{"formula": "monoclinic Y4GeTe4", "sg": "C2/m", "xc": "r2SCANh", "calculated E_gap [eV]": 0.5}
{"formula": "tetragonal ZnGaAlS4", "sg": "I-4", "xc": "HSE", "calculated E_gap [eV]": 4.1}
{"formula": "rhombohedral ordered Mg0.5Hg0.5Te", "sg": "R3m", "xc": "DD-r2SCANH with spin-orbit coupling", "calculated E_gap [eV]": 0.8}
{"formula": "orthorhombic CaHf4N6", "sg": "Cmcm", "xc": "HSE", "calculated E_gap [eV]": 1.5}
{"formula": "CaWO4", "sg": "I41/a", "case": "start: r²SCAN", "xc": "GW (G0W0@r2SCAN)", "calculated E_gap [eV]": 6.6}
{"formula": "monoclinic Sr3WO6", "sg": "P21/c", "xc": "HSE", "calculated E_gap [eV]": 4.5}
{"formula": "tetragonal ordered CuIn0.5Al0.5Te2", "sg": "I-4", "xc": "HSE", "calculated E_gap [eV]": 1.6}
{"formula": "monoclinic K16Si8PoSe7S16", "sg": "Cm", "xc": "HSE", "calculated E_gap [eV]": 3.2}
{"formula": "Cd2TeO5", "sg": "P21/c", "xc": "HSE", "calculated E_gap [eV]": 2.3}
{"formula": "Zn3Se2S", "sg": "Cc", "xc": "HSE", "calculated E_gap [eV]": 2.7}
{"formula": "SrTiN2", "sg": "P4/nmm", "xc": "HSE", "calculated E_gap [eV]": 2.0, "expt.": "band gap = 1.63 eV (polycrystal, optical absorption edge)"}
{"formula": "Ca3SnTe4", "sg": "P4/mmm", "xc": "HSE", "calculated E_gap [eV]": 1.0}
{"formula": "TaNb6In", "sg": "Pm-3", "xc": "r²SCAN", "calculated E_gap [eV]": 0.0}
{"formula": "CsTmHgS3", "sg": "Cmcm", "xc": "HSE", "remark": "4f levels left out", "calculated E_gap [eV]": 3.1}
{"formula": "triclinic Ca16Zr15WO48", "sg": "P-1", "xc": "r2SCAN0", "calculated E_gap [eV]": 2.8}
{"formula": "monoclinic CaGa2Ge2O8", "sg": "C2/c", "xc": "HSE", "calculated E_gap [eV]": 5.0}
{"formula": "CuHg2AlS4", "sg": "I-4", "xc": "DD-RSH-CAM with spin-orbit coupling", "calculated E_gap [eV]": 1.8}
{"formula": "tetragonal Ag8Al", "sg": "I4/mmm", "xc": "r²SCAN", "calculated E_gap [eV]": 0.0}
{"formula": "triclinic AgBi3Ge6O18", "sg": "P1", "xc": "HSE", "calculated E_gap [eV]": 2.1}
{"formula": "K2MgCl4", "sg": "I4/mmm", "xc": "HSE", "calculated E_gap [eV]": 6.4}
{"formula": "monoclinic Sr2TaN3", "sg": "C2/c", "xc": "r²SCAN", "calculated E_gap [eV]": 2.9}
{"formula": "orthorhombic Y2Te3", "sg": "Fddd", "xc": "r2SCAN+rVV10", "calculated E_gap [eV]": 0.9}
{"formula": "Gd2MoO6", "sg": "C2/c", "xc": "r2SCAN+U+rVV10", "calculated E_gap [eV]": 2.4, "expt.": "band gap = 3.28 eV (powder, absorption edge from reflection spectrum)"}
{"formula": "Hf24Ge7O60(CO4)", "sg": "P-42m", "xc": "r²SCAN", "calculated E_gap [eV]": 4.9}